| Compound | Space group | System | lab value | Theory | Remark | Result |
|---|---|---|---|---|---|---|
| ReTiS2Se2 | P-6m2, No. 187 | - | - | LDA | doubtful: it includes the strain energy of another functional's geometry | enthalpy of formation -0.72 eV atom⁻¹ |
| trimanganese tellurate (Mn3TeO6) | R-3, No. 148 | +1% biaxial strain in the (0001) plane | - | PBE | not the ground state | perpendicular strain ε⊥ along the (0001) normal -1.084 % |
| PdPtGeSi | Pmn2_1, No. 31 | on the lattice of PtNiGeSi | - | PBE | - | density of states at the Fermi level 0.256 states/eV per atom |
| Co9VNb2 | P6_3mc, No. 186 | - | - | PBE | - | total magnetic moment per atom 0.52 μB/atom |
| Mg3ZnO4 | R-3m | +1% uniaxial strain along [0001], other dimensions held | - | PBEsol | - | ΔE vs. the undeformed cell 0.947 meV atom⁻¹; uniaxial stress (tension positive) 3.111 GPa |
| LaLuAl2O6 | P4/mmm | at 3 GPa | - | PBE | - | change in cell volume -1.459 % |
| PtHgAs2 | R3m, No. 160 | - | - | r2SCAN | - | D(E) averaged from about 0.2 eV below to about 0.2 eV above EF 0.494 states/eV per atom; average band velocity magnitude at EF 6.467 10⁵ m/s |
| CdSnSb2 | P3m1 | +2% uniaxial strain along [0001] | - | r2SCAN | - | theoretical VBM–CBM gap 0.00 eV |
| ordered WS1.25Se0.75 | Pm, No. 6 | +1% biaxial strain in the (001) plane | - | PET-OMat-S+D3(BJ) (machine-learned potential) | - | volume 18.8 Å³/atom |
| 3C-gallium(III) phosphide | - | at 3 GPa | GaP (F-43m) at ambient pressure: volume 20.24 Å³/atom (diffraction) | PBEsol | - | volume 19.4 Å³/atom |
| PbLa2S4 | I-42d, No. 122 | +3% uniaxial strain along [110] | - | HSE06@PBE | - | theoretical minimum direct energy gap 3.450 eV |
| tetranickel nitride (Ni4N) | P-43m, No. 215 | - | - | MACE-MPA-0 (machine-learned potential) | - | polycrystalline longitudinal sound velocity 4.869 km s⁻¹; polycrystalline shear wave velocity 1.357 km s⁻¹; elastic Debye temperature θD 211.4 K |
| ZrWS2 | Pmm2 | -2% uniaxial strain along [010] | - | rev-vdW-DF2 | - | theoretical VBM–CBM gap 0.00 eV |
| ordered Mg0.25Zn0.75O | Pm, No. 6 | +1.5% shear strain between [100] and [001] | - | LDA | - | hole effective mass (harmonic mean over directions) 0.606 m₀; ΔE vs. the undeformed cell 0.311 meV atom⁻¹; shear stress τ 0.579 GPa |
| Hf2TiVO8 | C2/m | -2.4% biaxial strain in the (001) plane | - | PBEsol | - | largest on-site spin moment 0.937 Bohr magnetons; mean in-plane stress (negative in compression) -6.831 GPa |
| Co2BaAs2 | I4/mmm, No. 139 | at 20 GPa | - | MACE-MPA-0 (machine-learned potential) | - | volume 16.7 Å³/atom |
| Ir3CoZr4Sb4 | P-43m, No. 215 | - | - | PBEsol | - | lowest ω_opt(Γ) (< 0 if imaginary) 101.7 cm-1; birefringence (ne − no) 0.000 |
| WHfO5 | I4mm, No. 107 | - | - | PBE | doubtful | electron band mass 0.46 m₀ |
| HgAsNI2 | Amm2 | at 6 GPa | - | HSE06@PBE | - | theoretical VBM–CBM gap 1.40 eV |
| TaGa | Cmmm, No. 65 | - | - | LDA | - | volume 15.8 Å³/atom |
| wurtzite zinc(II) oxide | - | +0.8% uniaxial strain along [1-100] | ZnO (P63mc): highest zone-centre phonon 552 cm⁻¹ (the silent B1 mode, at 10 K, by inelastic neutron scattering, on a single crystal) | Tersoff (force field) | without LO-TO splitting | maximum zone-center phonon frequency (no LO-TO splitting) 673 cm-1 |
| Al10Cu4Ru | R-3m, No. 166 | +2.4% biaxial strain in the (0001) plane | - | MACE-MPA-0 (machine-learned potential) | - | volume 16.9 Å³/atom |
| disodium sulfide (Na2S) | Fm-3m, No. 225 | at 4 GPa | Na2S (Fm-3m) at ambient pressure: volume 23.39 Å³/atom (diffraction) | PET-MAD-S 1.6 (machine-learned potential) | - | volume 20.6 Å³/atom |
| Mn3GaN | Pm-3m | spins ferromagnetic | Mn3GaN (cubic, Pm-3m): ordered moment 2.34 μB (for Mn, 4.2 K) | PBE | - | D(E) averaged from about 0.4 eV below to about 0.4 eV above EF 0.731 states/eV per atom; spin polarisation near the Fermi level -18.38 %; largest on-site spin moment 0.934 Bohr magnetons |
| CrNbC2 | P-6m2 | - | - | PBEsol | - | volume 9.7 Å³/atom |
| CdMg3S2Se2 | P3m1 | - | - | PBEsol | - | calculated density 3.407 g cm⁻³; mean nearest-neighbor separation 2.500 angstrom; length of lattice vector a 4.143 angstrom; lattice parameter c 13.36 angstrom; mean distance d_avg of the 4 nearest atoms from the Mg site 2.512 angstrom |
| HfGeSi4N8 | I-4, No. 82 | -4.5% biaxial strain in the (001) plane | - | PBE0@PBE | - | theoretical minimum direct energy gap 4.671 eV |
| ST12 germanium | - | - | - | GFN1-xTB (tight binding) | - | theoretical minimum direct energy gap 0.701 eV |
| Bi2Pd4ZrCa | R-3m, No. 166 | at 4 GPa | - | PBEsol | - | D(E) averaged from about 0.2 eV below to about 0.2 eV above EF 0.262 states/eV per atom |
| Si2GeN4 | P21/m | -1.2% biaxial strain in the (100) plane | - | PBEsol | - | hole effective mass (harmonic mean over directions) 1.193 m₀; ΔE vs. the undeformed cell 4.533 meV atom⁻¹; mean in-plane stress (negative in compression) -5.424 GPa |
| rock-salt hafnium mononitride | - | -0.8% biaxial strain in the (001) plane | - | PBE | - | D(E) averaged from about 0.2 eV below to about 0.2 eV above EF 0.305 states/eV per atom; average band velocity magnitude at EF 10.77 10⁵ m/s; ΔE vs. the undeformed cell 3.211 meV atom⁻¹; mean in-plane stress (negative in compression) -5.506 GPa |
| body-centered cubic elemental silver | - | - | - | PBEsol | doubtful | D(E) averaged from about 0.2 eV below to about 0.2 eV above EF 0.280 states/eV per atom |